DFT results

Formula; Symmetry; Case; Functional; Remark; Result; measured
thallium(I) bromide (TlBr); -; free-standing 2D crystal; DFT-PBE; -; ionisation energy 5.42 eV; -
Cu3NiPt2; #8; -3% biaxial strain in the (001) plane, other dimensions held; DFT-PBEsol; -; "mean nearest-neighbor separation 2.468 Å; minimum first-shell distance around Ni 2.439 Å; maximum distance from Ni to its first-shell neighbors 2.817 Å"; -
AuTe2I; Pmma; -; DFT-PBEsol; doubtful; density of states within about 0.2 eV of the Fermi energy 0.114 states/eV per atom; -
Pd2SrAs2; #139; -; DFT-PBEsol; -; density of states within about 0.2 eV of the Fermi energy 0.407 states/eV per atom; -
Bi3SbTe6; -; sheet, +3% biaxial strain in its plane; DFT-PBE; -; computed lowest direct bandgap 1.096 eV; -
TiHfCN; Pm; +0.8% uniaxial strain along [001]; DFT (r2SCAN); -; V/N 11.1 Å3/atom; -
platinum monogermanide (PtGe); #198; -; DFT (r2SCAN); -; V/N 16.5 Å3/atom; PtGe (Pnma): volume = 16.14 Å³/atom (diffraction)
ordered In0.6Ga0.4P; #160; +1.5% uniaxial strain along [11-20]; DFT-PBEsol; -; "a 4.030 Å; lattice constant c 49.44 Å; crystallographic density Dx 4.531 g cm⁻³; mean nearest-neighbor separation 2.439 Å; minimum first-shell distance around P 2.351 Å; maximum distance from P to its first-shell neighbors 2.547 Å"; -
Ga8Pt3Gd3; #71; -; PBE+U; -; "a 4.262 Å; b-axis length 9.998 Å; lattice constant c 12.37 Å"; -
cubic strontium fluoride; -; -; PET-MAD-S 1.6+D3(BJ) (machine-learned potential); -; "Hill-averaged shear modulus GH 37.51 GPa; isotropic Young's modulus in the Voigt–Reuss–Hill (VRH) scheme 96.50 GPa; elastic constant C11 128.7 GPa; elastic constant C12 48.54 GPa; elastic constant C44 35.88 GPa"; shear modulus = 34.6 GPa (fluorite, single crystal), Young's modulus = 89 GPa, C11 = 125 GPa (single crystal, 298 K, adiabatic), C12 = 43 GPa (single crystal), C44 = 31.28 GPa (fluorite, single crystal, 300 K, ultrasonic)
SrLi4; #194; -; WC; -; density of states within about 0.4 eV of the Fermi energy 0.617 states/eV per atom; -
chalcopyrite CuInSe2; I-42d; -; revPBE+D3; -; lowest optical phonon frequency at Γ (imaginary shown as negative) 44.71 cm^-1; -